Within r2SCAN+U, Ti5Sn3O16 (P-4m2) is found to have a bulk modulus of 185 GPa.
Mg2Mo3O8 (R3m) was studied in r²SCAN, where its bulk modulus equals 150 GPa.
Within r²SCAN, Ba2SrAu2Al2O5 (I4/mmm) is found to have a bulk modulus of 98 GPa.
NiCoO2 (R-3m) was studied in r2SCAN+U, where its bulk modulus equals 203 GPa.
HgNiMn2O6 (R-3) was studied in r2SCAN+U, where its bulk modulus equals 174 GPa.
Ti3Cr4C7 (R-3m) was studied in PBEsol, where its bulk modulus equals 318 GPa.
Within r²SCAN, pyrochlore Gd2Sn2O7 is found to have a bulk modulus of 185 GPa. As measured, it has a bulk modulus of 192.8 GPa (powder, ultrasonic resonance).
MgAgAs-type LuPtSb was studied in r²SCAN, where its bulk modulus equals 115 GPa.